First-principles data

According to HSE06, Li$_3$Tl$_2$Br$_5$ (#12) has a calculated direct gap E$_g$,dir of 4.263 eV.
At the vdW-DF2 level, Sr$_2$SiS$_4$ (#11) shows a calculated direct gap E$_g$,dir of 3.026 eV. In the lab, Sr2SiS4 (P21/m) shows a band gap of 4.35 eV (monoclinic P21/m, powder, diffuse reflectance).
According to HSE06, SnS (tin monosulfide) (#36) (at 1 GPa) has a calculated direct gap E$_g$,dir of 1.397 eV. Experiment gives SnS (alpha-SnS, orthorhombic Pnma) at ambient pressure a smallest direct gap of 1.39 eV (single crystal, 27 K, spectroscopic ellipsometry).
At the LMBJ level, ordered Sc$_{0.5}$Al$_{0.5}$N (#166) (strained +2.25% in shear between [1-100] and [11-20]) shows a calculated direct gap E$_g$,dir of 3.407 eV.